Calculated properties

| compound | space group | theory | result | measured |
|---|---|---|---|---|
| rhombohedral Ti6BiN | R-3m, #166 | DFT-r2SCAN | shear modulus 71.8 GPa; elastic modulus (E) 183 GPa; Poisson ratio 0.27; ρ_calc 6.45 g/cm3; bulk modulus of elasticity 135 GPa; universal anisotropic index 0.04 | - |
| PrPdP | P63/mmc | DFT-r2SCAN | Pr 5d partial density of states at the Fermi level per eV per Pr atom 0.55; Pd 4d partial density of states at the Fermi level per eV per Pd atom 0.091; P 3p partial density of states at the Fermi level per eV per P atom 0.11 | - |
| tetragonal Fr2NbOCl5 | I4mm, #107 | r2SCAN+rVV10 shifted to the HSE06 gap | long-wavelength refractive index 1.82; optical dielectric constant 3.30; refractive index at 589 nm 1.86; long-wavelength refractive-index anisotropy 0.025; birefringence (λ = 589 nm) 0.044; Abbe value 24 | - |
| bunsenite (nickel(II) oxide) | - | r2SCAN+U | shear modulus 108 GPa; elastic modulus (E) 277 GPa; Poisson ratio 0.28; ρ_calc 6.78 g/cm3; bulk modulus of elasticity 213 GPa; universal anisotropic index 0.19 | shear modulus = 90.8 GPa (at 298 K, from the elastic constants), Young's modulus = 231.9 GPa (single crystal, 298 K), Poisson's ratio = 0.28 (single crystal, 298 K), density = 6.79 g/cm³ (298 K), bulk modulus = 192 GPa (low-pressure distorted rock salt, powder, 295 K, synchrotron XRD in diamond anvil cell) |
| Ba3Al2Se6 | C2/c | r2SCAN+rVV10 shifted to the HSE06 gap | energy at which direct absorption first reaches 1 per micrometre 3.77 eV; computed offset of the absorption onset above the band gap 0.29 eV; energy at which direct absorption first reaches 10 per micrometre 4.09 eV; direct-transition absorption coefficient α(589 nm) 0.00 per μm; ideal solar cell efficiency η (thickness L = 0.5 μm, direct absorption) 0.5 % | - |
| monoclinic Rb2PaI4Cl2 | C2/m, #12 | r2SCAN+rVV10 | ΔE to next VB (same spin) 1.66 eV; absolute energy difference between the majority- and minority-spin VBMs 1.69 eV | - |
| orthorhombic Mo2MnB2 | Immm, #71 | DFT-r2SCAN | worst-axis ρ0λ 11.6 ×10⁻¹⁶ Ω m²; spin polarization P of the electric current -25 % | - |
| orthorhombic Hf3Ru4Ge | Pmmm, #47 | DFT-r2SCAN | volume-normalised absorption cross-section of a small spherical particle in water over 400–700 nm 8.3 μm²/μm³; volume-normalised absorption cross-section of a small spherical particle in water over 700–1350 nm 3.5 μm²/μm³ | - |